First-principles data

According to HSE06, rhombohedral GeTe has a calculated Eg^dir of 1.083 eV.
According to HSE06+D3, BiSbTe2Br2 (Pm) (on the lattice of BiSbTe2I2) has a calculated Eg^dir of 1.718 eV.
At the HSE06 level, orthorhombic Sr₂MgSb₂ (Cmc2₁) (-1.6% uniaxial strain along [001]) shows a calculated Eg^dir of 1.586 eV, an E_strained − E_unstrained of 0.724 meV per atom and an applied uniaxial stress (σ > 0 for tension) of -0.415 GPa.
According to PBE0-1/3, trigonal HfSnS₄ (P3m1) has a calculated Eg^dir of 3.871 eV.
According to HISS+SOC, tetragonal CdIn₂GeAs₄ (I-42m) (on the lattice of CdIn2SiAs4) has a calculated Eg^dir of 0.908 eV.
In the lab, unstrained ZnS (8H, P63mc) shows a band gap of 3.83 eV. At the r²SCAN+D4 level, 8H-ZnS (+0.8% biaxial strain in the (11-20) plane) shows a calculated Eg^dir of 2.626 eV.
At the PBEsol+D3(BJ)-ATM level, tetragonal ordered CdS₀.₂₅Se₀.₅Te₀.₂₅ (P-4m2) (at 6 GPa) shows a calculated Eg^dir of 0.705 eV.
According to LDA, LaNiBi (F-43m) (+2.4% shear strain between [001] and [110]) has a calculated Eg^dir of 0.783 eV.
As measured, SrO (Fm-3m) has a smallest direct gap of 5.79 eV (at X, at an unstated temperature, by optical measurements, on a single crystal). According to DD-r²SCANH, zinc-blende SrO has a calculated Eg^dir of 6.193 eV.
At the r²SCAN level, Ba2SiS4 (P21/m) shows a calculated Eg^dir of 3.586 eV.
At the r²SCANh level, trigonal In₃PAsSb (P3m1) shows a calculated Eg^dir of 0.156 eV.
At the HSE06 level, trigonal PbZnSnS₃ (P3m1) (on the lattice of PbCdSnS3) shows a calculated Eg^dir of 0.776 eV.
At the HSE06 level, rhombohedral ordered Ca₂NCl₀.₅I₀.₅ (R-3m) shows a calculated Eg^dir of 3.530 eV.
At the CAM-B3LYP level, Mg2ZrO4 (C2/m) shows a calculated Eg^dir of 8.772 eV.
Experiment gives unstrained GeO2 (rutile, P42/mnm) a band gap of 4.68 eV (10 K, optical absorption). At the HSE06 level, tetragonal GeO₂ (+2.4% uniaxial strain along [110], other dimensions held) shows a calculated Eg^dir of 3.423 eV.
According to WC, orthorhombic ordered In₀.₆Al₀.₄P₀.₆As₀.₄ (Imm2) (+1% biaxial strain in the (001) plane) has a calculated Eg^dir of 0.749 eV.
As measured, unstrained Ta2O5 (Amm2) has a band gap of 4.0 eV (powder, diffuse reflectance). According to HISS+SOC, monoclinic Ta₂O₅ (C2/m) (+1% biaxial strain in the (100) plane) has a calculated Eg^dir of 5.639 eV.
At the PBEsol level, orthorhombic Zr₃As₂O₃ (Cmcm) shows a calculated Eg^dir of 0.304 eV.
At the LDA (VWN) level, MgCdSSe (P3m1) (at 4 GPa) shows a calculated Eg^dir of 1.334 eV.
According to HSE06, rhombohedral Ag₃TeF (R3) has a calculated Eg^dir of 1.709 eV.
According to evGW0@PBEsol, orthorhombic KLi₂F₃ (Immm) (+1.6% biaxial strain in the (010) plane) has a calculated Eg^dir of 11.61 eV.
At the DD-PBE0 level, tetragonal Li₂ScGaTe₄ (I-4) shows a calculated Eg^dir of 2.628 eV.
At the HSE06 level, monoclinic Sc₃BiSeTe₅ (Cm) shows a calculated Eg^dir of 1.403 eV.
At the LDA level, Mo2S3Se (P3m1) shows a calculated Eg^dir of 1.345 eV.
At the HSE06 level, rhombohedral AuIrS₂ (R-3m) (+2% uniaxial strain along [0001], other dimensions held) shows a calculated Eg^dir of 2.491 eV, an E_strained − E_unstrained of 7.546 meV per atom and an applied uniaxial stress (σ > 0 for tension) of 6.210 GPa.
According to HSE06, monoclinic ordered Cd₀.₅Hg₀.₂₅Zn₀.₂₅Se (Cm) (-0.8% biaxial strain in the (001) plane) has a calculated Eg^dir of 1.096 eV, an E_strained − E_unstrained of 0.739 meV per atom and a direction-averaged in-plane stress σip (positive for tension) of -0.539 GPa.
At the HISS level, PbHgS2 (P3m1) shows a calculated Eg^dir of 1.601 eV and a directional harmonic mean hole mass ⟨1/mh*⟩⁻¹ of 0.368 m_0.
At the TPSSh level, monoclinic Sr₂TlTaO₆ (C2/m) shows a calculated Eg^dir of 3.437 eV.
At the DD-r²SCANH level, tetragonal ordered K₀.₅Na₀.₅LiS (P4mm) shows a calculated Eg^dir of 4.789 eV.
At the HSE06 level, trigonal BaPtSO₆ (P312) shows a calculated Eg^dir of 3.841 eV.
According to HISS, In2PAs (Pmn21) has a calculated Eg^dir of 1.144 eV.
According to HSE06, trigonal Mg₂Cd₄S₃Se₃ (P3m1) (at 1.5 GPa) has a calculated Eg^dir of 2.132 eV.